Within r²SCAN, an isolated sheet of Se2 W1 is found to have an E_vac − E_VBM of 5.32 eV.
YSc4InN6 [C2/m] was studied in GGA-PBEsol, where its lowest optical-branch frequency at the BZ center (negative for an imaginary mode) equals 133.6 cm^-1.
Within EAM (force field), body-centered cubic Pt is found to have a volume of 15.1 Å³ per atom. Experimentally, Pt (Fm-3m) has a volume of 15.08 Å³/atom (diffraction).
Within PET-OMat-S (machine-learned potential), rhombohedral Al1 Pb1 [#166] is found to have a volume of 25.8 Å³ per atom.
Within optB88-vdW, trigonal Hf1 S4 Sn1 [#164] (under uniaxial strain of +1.6% in the [11-20] direction, other dimensions fixed) is found to have an electron band mass of 0.48 m_0.
Within PBE+SOC, an isolated sheet of S2 Sn1 Zn1 (remark: doubtful) is found to have an E_vac − E_VBM of 6.02 eV.
Within PET-OMat-S (machine-learned potential), hexagonal N2 Ru1 W1 [#194] is found to have a lowest optical-branch frequency at the BZ center (negative for an imaginary mode) of 32.70 cm^-1.
Within GGA-PBE, HfSnO4 [R-3m] is found to have a formation energy from the elements of -2.36 eV per atom.
B20 CoSi [P213] was studied in LDA, where its lowest optical-branch frequency at the BZ center (negative for an imaginary mode) equals 208.4 cm^-1.
monoclinic Fe1 P1 S3 [#12] was studied in rev-vdW-DF2+U, where its highest spin magnetic moment among all atomic sites equals 3.695 μ_B. Experimentally, it has an ordered moment of 4.52 μB (monoclinic layered, single crystal, for Fe, 2 K, single-crystal neutron diffraction).
Within GGA-PBEsol, monoclinic S2 Zr1 [#14] (biaxial ε∥ = -2.4%, (001) plane) is found to have a theoretical Eg^dir of 0.566 eV.
Within PBE+D3(BJ), WSSe [P-3m1] (+1% biaxial strain in the (0001) plane) is found to have an energy difference ΔE with respect to the unstrained lattice of 2.827 meV atom⁻¹ and an average in-plane stress (σxx + σyy)/2 (tensile > 0) of 2.571 GPa.
beta-SbO2 [C2/c] (+3% uniaxial strain along [100]) was studied in PET-OMAD-S+D3(BJ) (machine-learned potential), where its energy difference ΔE with respect to the unstrained lattice equals 7.311 meV atom⁻¹ and its stress along the uniaxial loading direction (positive for tension) equals 6.236 GPa.
Li4SrN2 [I41/amd] (-1% biaxial strain in the (001) plane) was studied in GGA-PBEsol, where its lattice constant a equals 3.749 Å, its cell length c equals 26.82 Å, its ρ equals 2.527 g/cm3, its average nearest-neighbor distance equals 2.047 Å, its minimum first-shell distance around Li equals 1.878 Å and its maximum distance from Li to its first-shell neighbors equals 2.205 Å. As measured, unstrained Li4SrN2 (I41/amd) has a = 3.822, c = 27.042 Å.
Within PET-OMat-S (machine-learned potential), hexagonal ordered KHg0.5Zn0.5As [#187] is found to have a Hill-averaged shear modulus GH of 16.84 GPa, an aggregate Young's modulus Y (VRH) of 41.98 GPa, a second-order elastic constant C11 of 77.64 GPa, a second-order elastic constant C12 of 31.40 GPa, a second-order elastic constant C13 of 7.06 GPa and a second-order elastic constant C33 of 33.60 GPa.
Within GGA-PBEsol, hexagonal Fe1 Ge1 Ta1 [#189] (non-spin-polarized) is found to have a volume of 13.8 Å³ per atom.
tetragonal Al1 Nb1 O6 Pb2 [#123] was studied in GGA-PBE, where its lattice constant a equals 3.986 Å, its cell length c equals 7.899 Å, its ρ equals 8.338 g/cm3, its average nearest-neighbor distance equals 2.108 Å, its minimum first-shell distance around Al equals 1.952 Å and its maximum distance from Al to its first-shell neighbors equals 1.993 Å.
tetragonal ordered CdHf0.5Zr0.5O3 [#123] was studied in SevenNet-0 (machine-learned potential), where its second-order elastic constant C44 equals 28.80 GPa.
An isolated sheet of ordered SbTa0.5Nb0.5S4 was studied in r²SCAN, where its electron work function equals 5.62 eV.
cubic Li1 Ni1 [#221] was studied in GGA-PBE, where its formation energy from the elements equals 0.16 eV per atom.
Within GGA-PBEsol, orthorhombic B2 Co1 Fe1 [#31] (biaxial ε∥ = -0.75%, (010) plane) is found to have a magnetic moment per atom of 0.27 μB/atom.
Within PW91, rock salt ZrN [#225] is found to have a density of states N(E) averaged over approximately EF ± 0.2 eV of 0.328 states/eV per atom and an average Fermi velocity of 10.30 10⁵ m/s.
orthorhombic Mn1 P3 Sr3 [#64] was studied in GGA-PBE, where its lattice constant a equals 18.58 Å, its lattice constant b equals 6.440 Å and its cell length c equals 12.32 Å.
Within GGA-PBEsol, rhombohedral Au1 Pt1 [#166] (biaxial ε∥ = +1.6%, (0001) plane) is found to have a lattice constant a of 2.862 Å, a cell length c of 13.80 Å, a ρ of 19.95 g/cm3, an average nearest-neighbor distance of 2.832 Å, a minimum first-shell distance around Au of 2.832 Å and a maximum distance from Au to its first-shell neighbors of 2.862 Å.